Computed values

formula  symmetry  system  theory  cell volume per atom [Å³ per atom]  experiment
RhNiAg4  Pmmm  -  GGA-PBEsol  15  -
TaNbAsP<sub>3</sub>  P1  -  SevenNet-0 (machine-learned potential)  17  -
Sr<sub>2</sub>Hg<sub>4</sub>AlInSi<sub>2</sub>  C2  -  GGA-PBEsol  23  -
TaIrRhZn  I-4m2  +0.75% uniaxial strain along [001]  GGA-PBEsol  14  -
Ag<sub>4</sub>S<sub>3</sub>  I4<sub>1</sub>/amd  -  r2SCAN+D3(BJ)  24  -
Na3TeF  Pm-3m  -0.8% biaxial strain in the (001) plane  GGA-PBEsol  20  -
PbSi<sub>3</sub>Ge<sub>4</sub>  R3m  -1.5% biaxial strain in the (0001) plane  rev-vdW-DF2  24  -
HfZrO<sub>4</sub>  Pmn2<sub>1</sub>  -  GGA-PBEsol  10  -
AgCuMgSiTe<sub>4</sub>  I-4  -  GGA-PBEsol  29  -
Mn3ReGa4Si4  I4mm  -  PET-OMat-S (machine-learned potential)  13  -
Hf<sub>4</sub>IrAu  P4/mmm  -  r²SCAN  19  -
Y3InO6  R3  -  GGA-PBEsol  14  -
Zn<sub>2</sub>SnPbSb<sub>4</sub>  I-4  at 3 GPa  HSE  31  -
Ruddlesden-Popper Ba2ZrO4  I4/mmm  -1.5% biaxial strain in the (001) plane  HSE  16  unstrained Ba2ZrO4 (I4/mmm): volume 17.16 Å³/atom (diffraction)
NiAs-type AlP  -  -  GGA-PBEsol  16  -
SnPb<sub>3</sub>Se<sub>2</sub>Te<sub>2</sub>  Fmm2  -  B3LYP  35  -
B1 InN  -  -0.5% uniaxial strain along [111]  r²SCAN  13  unstrained InN (P63mc): volume 15.39 Å³/atom (diffraction)
Ta<sub>4</sub>Mo<sub>3</sub>  P6/mmm  -  DFT-LDA  17  -
SnSi<sub>3</sub>Ge<sub>4</sub>  P3m1  -  PET-MAD-S 1.6 (machine-learned potential)  23  -
Pd<sub>2</sub>AgZn  Fm-3m  at 16 GPa  HSE  14  -
Zn<sub>2</sub>SeTe  P3m1  at 2 GPa  PET-MAD-S 1.6+D3(BJ) (machine-learned potential)  24  -
AlLa<sub>2</sub>  P4/mmm  -  r²SCAN  31  -
La<sub>3</sub>SnO  Pm-3m  -  SCAN  26  -
Zr3C2N  I4/mmm  -  DFT-LDA  12  -
anti-Ruddlesden-Popper Ca4Sb2O  I4/mmm  -  r²SCAN  26  volume 25.53 Å³/atom (diffraction)
Sr<sub>2</sub>Au  Pnnm  +1.2% biaxial strain in the (010) plane  GGA-PBEsol  40  -
BaCa<sub>3</sub>O<sub>4</sub>  Cmmm  -  PBEsol+D3(BJ)  15  -
TaRhCo  P63/mmc  -1.5% biaxial strain in the (0001) plane  r²SCAN  13  -
PtB<sub>3</sub>  P-6m2  -  r²SCAN  9  -
27R-SiC  -  +3% uniaxial strain along [1-100]  MACE-MPA-0 (machine-learned potential)  11  unstrained SiC (27-layer polytype, R3m): volume 10.34 Å³/atom (diffraction)
Cd<sub>4</sub>SeS<sub>2</sub>Te  Cm  -  GGA-PBEsol  28  -
Ru2Si  Fm-3m  -  HISS  14  -